Calculated properties

| crystal | space group | case | method | remark | result | expt. |
|---|---|---|---|---|---|---|
| Bi4SnS7 | P-3m1, No. 164 | - | HSE06 + spin-orbit coupling | - | undoped electrical conductivity over relaxation time at room temperature 0.00026 ×10¹⁸ per Ω m s; undoped electrical conductivity over relaxation time at 600 K 0.083 ×10¹⁸ per Ω m s; undoped electrical conductivity over relaxation time at 900 K 0.61 ×10¹⁸ per Ω m s | - |
| GaF3 | Cmcm | - | DFT-r2SCAN | - | dimensionless Fröhlich coupling strength for electrons 3.46; stabilisation energy of the electron polaron 202 meV; polaron mass for electrons 1.1 mₑ; dimensionless Fröhlich hole–phonon coupling constant 14.6; mean energy of the longitudinal polar phonons 56 meV | - |
| Ag2CdGeS4 | Pmn2_1, No. 31 | inner-shell 2p3/2 electrons of S atoms | DFT-HSE06 | - | core-level binding energy referenced to the VBM 160.81 eV | - |
| RhOF | Pmmn | at 300 K | r2SCAN+rVV10 | - | Λ_median of heat-carrying phonons 97 nm; median vg of heat-carrying phonons 3.6 km/s; thermal-conductivity-weighted median phonon lifetime 20 ps | - |
| Sr3CaIr2O9 | P2_1/c, No. 14 | - | DFT-r2SCAN | - | centroid of the Sr-projected phonon DOS 123 cm^-1; centroid of the Ca-projected phonon DOS 275 cm^-1; centroid of the Ir-projected phonon DOS 196 cm^-1; centroid of the O-projected phonon DOS 399 cm^-1 | - |
| YCuSnS3 | P21/m | - | r2SCAN + spin-orbit coupling | - | intrinsic thermopower at 900 K with a scattering rate proportional to the density of states -425 μV/K | - |
| YPd2Sn | Fm-3m, No. 225 | - | PBEsol + spin-orbit coupling | - | relative increase in electrical resistivity with temperature at room temperature 0.34 % per K; specific electrical resistance at 77 K 23 μΩ-cm; resistivity of a 8 nm nanowire along the most favorable of the three axes at room temperature 110 μΩ-cm; current-weighted average electron MFP ⟨ℓ⟩ at room temperature 2.0 nm; Drude scattering time τ at room temperature 2.8 fs; κe (Wiedemann–Franz, 300 K) 7.8 W m⁻¹ K⁻¹ | - |
| SrIn2O4 | Fd-3m, No. 227 | - | DFT-r2SCAN | - | total (electronic + ionic) dielectric constant 10 | SrIn2O4 (Pnma): static permittivity = 12.3 (polycrystal, 96.5% dense, microwave dielectric measurement) |
| SrPtO3 | Cmcm | - | DFT-r2SCAN | - | phonon cut-off frequency ν_max 651 cm^-1; highest LO phonon frequency at Γ 651 cm^-1; average phonon frequency 346 cm^-1; Debye temperature from the mean lattice vibrational frequency 663 K; maximum phonon gap 20 cm^-1; zero-point vibrational energy 64.3 meV atom⁻¹ | - |
| MgMnSe2 | R3m, No. 160 | - | r2SCAN+rVV10 | - | mean on-site interatomic force constant (IFC) for Mg 102 N/m; mean on-site interatomic force constant (IFC) for Mn 102 N/m; mean on-site interatomic force constant (IFC) for Se 115 N/m | - |
| HfSnO4 | Cmmm, No. 65 | at 600 kelvin | DFT-r2SCAN | - | a-axis κph within one 100 nm crystallite 7.9 W m⁻¹ K⁻¹; κL along b in a single 100 nm grain 7.7 W m⁻¹ K⁻¹; κL ∥ c (within one 100 nm grain) 14 W m⁻¹ K⁻¹ | - |
| YInSe3 | P3m1 | at 600 K | r2SCAN+rVV10 | - | lattice component of thermal conductivity (κl) 2.6 W m⁻¹ K⁻¹; lattice thermal conductivity without isotope scattering 2.6 W m⁻¹ K⁻¹; lattice thermal conductivity at a crystallite size of 100 nm 2.0 W m⁻¹ K⁻¹; phononic thermal diffusivity 1.8 mm²/s; volumetric heat capacity at constant volume 1.43 MJ/(m³ K); anharmonic linewidth/frequency (heat-capacity-weighted, %) 3.0 | - |
| BiMgRuO6 | P-31c, No. 163 | at 600 kelvin | DFT-r2SCAN | - | frequency ω at which the normalized cumulative κL reaches 50% 66 cm^-1; frequency ω at which the normalized cumulative κL reaches 90% 208 cm^-1 | - |
| Ca3Ga2Sn2SiO12 | I4_1/acd, No. 142 | - | DFT-r2SCAN | - | mean on-site interatomic force constant (IFC) for Ca 134 N/m; mean on-site interatomic force constant (IFC) for Ga 361 N/m; mean on-site interatomic force constant (IFC) for Sn 448 N/m; mean on-site interatomic force constant (IFC) for Si 690 N/m; mean on-site interatomic force constant (IFC) for O 244 N/m | - |
| Na5AmO6 | C2/m, No. 12 | - | DFT-r2SCAN | - | mean on-site interatomic force constant (IFC) for Na 68 N/m; mean on-site interatomic force constant (IFC) for Am 834 N/m; mean on-site interatomic force constant (IFC) for O 160 N/m | - |
| BaAg2SiSe4 | I-42m, No. 121 | - | HSE06 + spin-orbit coupling | - | undoped a-axis Seebeck coefficient at 600 K -407 μV/K; undoped a-axis Seebeck coefficient at 900 K -285 μV/K; thermopower S (undoped, c direction, 600 K) -431 μV/K; thermopower S (undoped, c direction, 900 K) -292 μV/K | - |
| MgGaMoO4 | Imma, No. 74 | at 600 kelvin | r2SCAN+U | - | cubic-to-harmonic force ratio in percent at classical thermal displacements 23; four-phonon share of heat-carrying phonon scattering in per cent 6; wave-like tunneling share of κL in percent 4 | - |
| CoCr2Se3S | Cm, No. 8 | - | r2SCAN and HSE06 | - | peak electromechanical coupling k² of the shear thickness mode 0.1 %; max. e31,f (clamped film) 0.12 C/m²; largest piezoelectric energy harvesting (PEH) figure of merit 0.1 GPa | - |
| podlesnoite (BaCa2(CO3)2F2) | - | - | DFT-r2SCAN | - | Ba root mean square displacement (1D RMSD) at 0 K 0.039 Å; Ca root mean square displacement (1D RMSD) at 0 K 0.047 Å; C root mean square displacement (1D RMSD) at 0 K 0.052 Å; O root mean square displacement (1D RMSD) at 0 K 0.062 Å; F root mean square displacement (1D RMSD) at 0 K 0.066 Å | - |
| Sr2RhF7 | P2_1/c, No. 14 | at 300 kelvin | DFT-r2SCAN | - | κL along a 1.2 W m⁻¹ K⁻¹; b-direction phonon thermal conductivity kph 1.2 W m⁻¹ K⁻¹; lattice thermal conductivity along the c axis 1.2 W m⁻¹ K⁻¹ | - |
| Cd5Te4Se | P3m1 | holes | r2SCAN + spin-orbit coupling | The undoped crystal's own electrons and holes change the coefficient by 10 μV/K or more up to 10¹⁹ per cm³ at 900 K, and the second set's often at heavier doping and lower temperature too. Those values hang on the gap, and on giving electrons and holes the same relaxation time. r2SCAN usually makes a gap too narrow. HSE06 gives these bands a gap of 0.89 eV | 300 K Seebeck coefficient when doped to 1e+18 carriers per cubic centimeter 327 μV/K; 300 K Seebeck coefficient when doped to 1e+19 carriers per cubic centimeter 146 μV/K; 300 K Seebeck coefficient when doped to 1e+20 carriers per cubic centimeter 73 μV/K; 300 K Seebeck coefficient when doped to 1e+21 carriers per cubic centimeter 30 μV/K | - |
| Sn3O4 | P4_2/mbc, No. 135 | at 600 kelvin | DFT-r2SCAN | - | frequency at 50% cumulative lattice thermal conductivity for 100 nm grains 45 cm^-1; frequency at 90% cumulative lattice thermal conductivity for 100 nm grains 234 cm^-1 | - |
| SrInAs | Pnma, No. 62 | - | r2SCAN + spin-orbit coupling | The undoped crystal's own electrons and holes change the coefficient by 10 μV/K or more up to 10²⁰ per cm³ at 300 K, up to 10²⁰ at 600 K and up to 10²⁰ at 900 K, and the second set's often at heavier doping and lower temperature too. Those values, of which some even have their sign reversed, hang on the overlap, and on giving electrons and holes the same relaxation time. r2SCAN can close a real gap. HSE06 gives these bands no gap | ni(300 K) 1.7e+20 per cm³; ni(600 K) 2.2e+20 per cm³; ni(900 K) 2.9e+20 per cm³ | - |
| Sr2Ca3As4 | P2_1/c, No. 14 | at 600 kelvin | r2SCAN+rVV10 | - | frequency ω at which the normalized cumulative κL reaches 50% 41 cm^-1; frequency ω at which the normalized cumulative κL reaches 90% 118 cm^-1 | - |
| Ba2SnSe3F2 | Pnma, No. 62 | at 300 kelvin | r2SCAN+rVV10 | - | frequency at 50% cumulative lattice thermal conductivity for 100 nm grains 44 cm^-1; frequency at 90% cumulative lattice thermal conductivity for 100 nm grains 106 cm^-1 | - |
| ZnAlPS | R3m, No. 160 | electrons in the conduction band | HSE06 + spin-orbit coupling | - | maximum S²σ/τ at room temperature 8.7 ×10¹⁰ W/(m K² s); maximum S²σ/τ at 600 K 27 ×10¹⁰ W/(m K² s); maximum S²σ/τ at 900 K 54 ×10¹⁰ W/(m K² s) | - |
| ordered BaTe0.5S0.5 | R-3m, No. 166 | - | r2SCAN+rVV10 | - | F_vib including zero-point energy at 50 K 18 meV atom⁻¹; F_vib including zero-point energy at 100 K 11 meV atom⁻¹; F_vib including zero-point energy at 200 K -18 meV atom⁻¹; F_vib including zero-point energy at 298 K -59 meV atom⁻¹; F_vib including zero-point energy at 600 K -228 meV atom⁻¹; F_vib including zero-point energy at 1000 K -512 meV atom⁻¹ | - |
| Cu3AsS4 | I-42m | electrons | HSE06 + spin-orbit coupling | - | 600 K Seebeck coefficient when doped to 1e+18 carriers per cubic centimeter -543 μV/K; 600 K Seebeck coefficient when doped to 1e+19 carriers per cubic centimeter -356 μV/K; 600 K Seebeck coefficient when doped to 1e+20 carriers per cubic centimeter -177 μV/K; 600 K Seebeck coefficient when doped to 1e+21 carriers per cubic centimeter -63 μV/K | - |
| HfZr5 | P6/mmm, No. 191 | - | DFT-r2SCAN | - | transition temperature Tc calculated with μ* set to 0.10 1.3 K; transition temperature Tc calculated with μ* set to 0.16 0.31 K | - |
| Cu2BeSiTe4 | I-42m, No. 121 | - | HSE06 + spin-orbit coupling | - | undoped Seebeck coefficient at room temperature -118 μV/K; undoped Seebeck coefficient at 600 K -97 μV/K; undoped Seebeck coefficient at 900 K -49 μV/K | - |
| BiCuO3 | Pnma, No. 62 | - | DFT-r2SCAN | - | Bi root mean square displacement (1D RMSD) at 298 K 0.085 Å; Cu root mean square displacement (1D RMSD) at 298 K 0.084 Å; O root mean square displacement (1D RMSD) at 298 K 0.108 Å | - |
| Ca11Si4O18S | I4/mmm | - | DFT-r2SCAN | - | percentage change in lattice constant a for a volume change of 1% 0.35; percentage change in lattice constant c for a volume change of 1% 0.30 | - |